Computed values

## Tl6O2Se (P31m)
HSE06 results
calculated energy gap: 0.90 eV

## La2TiCuAs2O2 (P-4m2)
r2SCAN results
main component V_zz of the EFG tensor at La: 5.50 ×10²¹ V/m²
EFG asymmetry (La): 0.48
magnitude of the La quadrupole coupling constant: 27.4 MHz
frequency of the uppermost La NQR line: 5.73 MHz
main component V_zz of the EFG tensor at Ti: -0.11 ×10²¹ V/m²
EFG asymmetry (Ti): 0.33

## ZnPtRh2O6 (Cmmm)
r2SCAN results
size of the spin moment per rhodium atom with spin-orbit interaction included: 0.29 μB
total spin moment (SOC included): 1.42 μB per formula unit

## Ni5Ge3 (Cmmm)
r2SCAN results
mean atoms-in-molecules (AIM) basin volume for Ni: 11.0 Å3
mean atoms-in-molecules (AIM) basin volume for Ge: 13.0 Å3

## C14H12F2MgO6 (P21/c)
r2SCAN+rVV10 results
B_0: 18 GPa

## K3Bi3SnS8 (R-3m)
r2SCAN+rVV10 results
VB1–VB2 splitting: 0.00 eV

## half-Heusler ThPtSn
r2SCAN results
average Bader charge of Th: 1.89 e
average Bader charge of Pt: -1.72 e
average Bader charge of Sn: -0.17 e

## Tl4Y3US8 (R-3m)
r2SCAN+rVV10 results
formation energy per atom: -1.63 eV per atom

## Sr4SbS2 (Cmcm)
r2SCAN+rVV10 results
atomic volume: 32.4 Å^3/atom

## BaAg2Se2 (C2/c)
r2SCAN+rVV10 results
main component V_zz of the EFG tensor at Ag: 12.9 ×10²¹ V/m²
EFG asymmetry (Ag): 0.73
main component V_zz of the EFG tensor at Ba: -4.77 ×10²¹ V/m²
EFG asymmetry (Ba): 0.47
magnitude of the Ba quadrupole coupling constant: 27.2 MHz
frequency of the uppermost Ba NQR line: 14.1 MHz

## Nb12Sn3Te (Pmmm)
r2SCAN results
Re(ε) at 633 nm: 2.9
imaginary permittivity ε″ at 633 nm: 28

## K2P2S6 (Immm)
r2SCAN results
r2SCAN gap without SOC: 1.91 eV

## KCaSbS4 (P21/m)
r2SCAN+rVV10 results
main component V_zz of the EFG tensor at K: 0.72 ×10²¹ V/m²
EFG asymmetry (K): 0.88
magnitude of the K quadrupole coupling constant: 1.05 MHz
frequency of the uppermost K NQR line: 0.587 MHz
main component V_zz of the EFG tensor at Ca: 1.88 ×10²¹ V/m²
EFG asymmetry (Ca): 0.84

## TiTa6Mo5 (Cmmm)
r2SCAN results
atomic volume: 16.8 Å^3/atom

## V3Mo3Si2 (R32)
r2SCAN results
formation energy per atom: -0.52 eV per atom

## C18H12F2O6 (P21/c)
r2SCAN+rVV10 results
average Bader charge of C: 0.40 e
average Bader charge of H: 0.10 e
average Bader charge of O: -1.19 e
average Bader charge of F: -0.70 e

## BaGe(AsO4)2 (C2/m)
r2SCAN results
elastic shear modulus: 46.1 GPa
tensile modulus: 113 GPa
Poisson coefficient: 0.23
theoretical density: 4.82 g/cm3
K: 59.9 GPa
universal anisotropy index (5G_V/G_R + K_V/K_R − 6): 0.87

## Ti3NiGa2C (Fd-3m)
r2SCAN results
lightness (L*): 75
a* value: 3
CIELAB yellow-blue coordinate b*: 4
CIE 1976 a,b chroma: 5

## K2Zn(SeO3)2 (R-3m)
r2SCAN results
atomic volume: 14.8 Å^3/atom

## MnSiO3 clinopyroxene
r2SCAN+U results
m_e* at 20° from c: 0.44 m_e
electron effective mass along the b axis: 0.46 m_e
m_e* (20° from a*): 0.48 m_e

## SrNi2Sb2 (I4/mmm)
r2SCAN results
formation energy per atom: -0.56 eV per atom

## Sr4PbCeO8 (P2/m)
r2SCAN results
atomic volume: 16.0 Å^3/atom

## CaPt2Bi2 (P21/m)
r2SCAN+rVV10 results
interband ε_2 at 3 eV: 13
interband ε_2 at 5 eV: 7.1

## WCl5 (C2/m)
r2SCAN+U+rVV10 results
μ_0M: 0.076 T

## Eu3S4 (I-43d)
r2SCAN results
atomic volume: 22.5 Å^3/atom
expt.: volume = 20.52 Å³/atom (diffraction)

## Ba2LaInSe4 (P2/m)
r2SCAN+rVV10 results
n-type DOS effective mass: 0.72 m_e
N_c at room temperature: 1.5e+19 per cm³
energy distance from the lowest conduction band to the next: 1.36 eV
effective hole mass: 0.40 m_e
m*_DOS,h: 0.41 m_e
effective density of states in the valence band at room temperature: 6.6e+18 per cm³

## Ga2PaCl8 (C2/m)
r2SCAN+rVV10 results
n-type DOS effective mass: 11 m_e
N_c at room temperature: 9.7e+20 per cm³
energy separation to the next conduction band of the same spin: 0.12 eV
ΔE from CBM to opposite-spin CBM: 0.45 eV
m*_DOS,h: 22 m_e
effective density of states in the valence band at room temperature: 2.5e+21 per cm³

## La4Ag (I4/mmm)
r2SCAN results
relative change in magnetic moment per unit volumetric strain, (dM/M)/(dV/V): 0.86
K: 33.1 GPa

## AuPS2 (Cm)
r2SCAN+rVV10 results
electron effective mass along the b axis: 0.22 m_e
electron mass 26° off the [10−1] direction: 0.38 m_e
electron mass 24° off the [101] direction: 3.1 m_e

## Li6CdIn (Amm2)
r2SCAN results
number of interstitial electrons per formula unit: 0.02

## Ru5Rh3 (Pmm2)
r2SCAN results
hyperbolic window width: 0.00 eV
mean imaginary dielectric constant ε₂ due to interband transitions at wavelengths of 800 to 2500 nm: 79

## Nb4W3Mo (Pmmm)
r2SCAN results
Re(ε) at 633 nm: -4.3
imaginary permittivity ε″ at 633 nm: 19